Computed values

r2SCAN meta-GGA predicts that Zr4C3N (Pm-3m) (remark: doubtful: it includes the strain energy of another functional's geometry) has a formation energy of -1.34 eV/atom.
When Te2Zr (P-3m1) is measured, the formation enthalpy is -294.1 kJ/mol (powder, 298.15 K, fluorine combustion calorimetry). PET-OMAD-S (machine-learned potential) predicts that trigonal Te2Zr (#164) (remark: doubtful: it includes the strain energy of another functional's geometry) has a formation energy of -0.89 eV/atom.
Measurements on CuInTe2 (I-42d) find a formation enthalpy of -107.1 kJ/mol, or -0.2775 eV/atom. PBEsol+D3 predicts that tetragonal CuInTe2 (#122) has a formation energy of -0.12 eV/atom.
optB86b-vdW gives Zr2Se3S (Cm) (remark: doubtful: it includes the strain energy of another functional's geometry) a formation energy of -1.46 eV/atom.